barium thiosilicate in P2_1/m by r2SCAN (remark: without LO-TO splitting) => top zone-centre optical mode 533 cm⁻¹
MgZn2O3 in Immm by HSE06 => calculated band-gap energy 3.38 eV; vs experiment: MgZn2O3 (alloy, P63mc): band gap = 3.99 eV (film, optical transmission)